First-principles data

β-BiI, biaxially strained by +3% in the (001) plane by HSE06 hybrid DFT => computed minimum direct band gap 0.855 eV; vs measured: BiI (C2/m): band gap 0.14 eV (ARPES on cleaved)
cubic ordered Mg0.75Zn0.25O in No. 221, applied [001]–[110] shear of +1.5% by DFT (PBEsol) => lowest zone-centre optic mode frequency (negative when imaginary) 181.4 cm^-1, average electronic part of the relative permittivity 3.714, orientationally averaged refractive index in the long-wavelength limit 1.927
hexagonal TiCoSi in No. 189 by SCAN => electronic DOS in a window of about ±0.2 eV centered on the Fermi energy 0.643 states/eV per atom
NiS3 in Pmmm by DFT (PBEsol) => formation energy 0.0 eV/atom
tetragonal Sr3ZrTi2O9 in No. 123, (001) in-plane biaxial strain of +2.4%, no out-of-plane cell relaxation by rigid-ion Morse (force field) => strain energy 17.37 meV per atom, average in-plane stress (σxx + σyy)/2 (tensile > 0) 8.358 GPa
orthorhombic Ga2AlP3 in No. 36, 56% unlike-species pairs, Cmc21 ordering by RPBE (remark: doubtful: it includes the strain energy of another functional's geometry) => relative energy vs. the Cmc21 ordering with 44% heteroatomic pairs 0.558 meV per atom
monoclinic Rb2WO4 in No. 12, (001) in-plane biaxial strain of +2.25%, no out-of-plane cell relaxation by DFT (PBEsol) => mean nearest-neighbour (NN) spacing 2.082 Å, minimum distance from O to its nearest neighbors 1.785 Å, first-shell O bond distance (max.) 1.786 Å
orthorhombic ordered In0.75Ga0.25 in No. 65, at 2 GPa by DFT (PBEsol) => first-shell In bond distance (max.) 3.322 Å, volumetric change -3.732 %
monoclinic Hf3PtS8 in No. 10 by PBE+D3(BJ) (remark: doubtful) => average electronic part of the relative permittivity 10.08, orientationally averaged refractive index in the long-wavelength limit 3.175
monoclinic Sc2In3YN6 in No. 8 by PW91 => computed minimum direct band gap 1.506 eV
B2 YRh in Pm-3m by optB86b-vdW (remark: without LO-TO splitting) => ω_max(Γ) 147 cm^-1
WMoO6 in P4/mmm, at 15 GPa by DFT (PBE) (remark: doubtful) => electronic DOS in a window of about ±0.2 eV centered on the Fermi energy 0.090 states/eV per atom
monoclinic Tl2ZnSiS4 in No. 12 by DFT (PBE) => directionally averaged hole effective mass (harmonic mean) 0.750 mₑ
trigonal Ba3ZrSn2O9 in No. 164 by r2SCAN meta-GGA => computed bandgap energy 3.5 eV
cubic SnSrTi2O6 in No. 225 by DFT (PBEsol) => formation energy -2.8 eV/atom
hexagonal TaWCo6 in No. 187, biaxially strained by +2% in the (10-10) plane by DFT (PBE) => unit-cell edge length c 4.207 Å, mass per unit volume 12.35 g/cm3, mean nearest-neighbour (NN) spacing 2.485 Å, minimum distance from Ta to its nearest neighbors 2.549 Å, first-shell Ta bond distance (max.) 2.621 Å, lattice strain Δd/d0 of the (10-10) planes -1.402 %
AlCl3, sheet, +3% biaxial strain in its plane by DFT (PBE) => electron affinity 2.9 eV
trigonal ordered Al0.5Ga0.5N in No. 156, uniaxial strain ∥ [1-100]: -1.5%, transverse dimensions constant by SevenNet-0 (machine-learned potential) => strain energy 2.679 meV per atom, σ_uniaxial (tensile > 0) -5.161 GPa
tetragonal ordered Ga0.5Al0.5Sb in No. 115 by DFT (PBEsol) => mass per unit volume 4.876 g/cm3, mean nearest-neighbour (NN) spacing 2.658 Å, lattice parameter a 4.349 Å, unit-cell edge length c 12.25 Å, average Sb-site bond length (4 nearest neighbors) 2.660 Å
cubic TlGeI3 in No. 221 by GW (G0W0 from PBE) => computed minimum direct band gap 0.728 eV
orthorhombic InAl3P2As2 in No. 25 by DFT (PBEsol) => mean atomic volume 23 Å³/atom
monoclinic MgSiO3 in No. 12, biaxially strained by +3% in the (100) plane by DFT-LDA => mean atomic volume 10 Å³/atom; vs measured: unstrained MgSiO3 (Pbca): volume 10.39 Å³/atom (diffraction)
ScInAl2N4 in I-4 by DFT (PBEsol) => computed bandgap energy 2.5 eV
trigonal ordered ZnS0.5Se0.5 in No. 156 by DFT (PBE) => mean atomic volume 22 Å³/atom